compound  symmetry  experiment  method  result
1T-VSe2  P-3m1  a = 3.355, c = 6.108 Å (1T trigonal, powder x-ray diffraction)  LAK  lattice parameter a 3.485 Å; c-axis lattice parameter 6.471 Å
inverse spinel MgFe2O4  Imma  MgFe2O4 (spinel, Fd-3m): saturation moment per atom = 0.157 μB (0 K)  r²SCAN0  total magnetic moment per atom 0.00 μB/atom
Ir  -  -  HSEsol  total magnetic moment per atom 0.00 μB/atom
rutile (TiO2)  -  smallest direct gap = 3.2 eV (rutile)  r²SCAN+D4  calculated minimum vertical gap between the valence and conduction bands 2.23 eV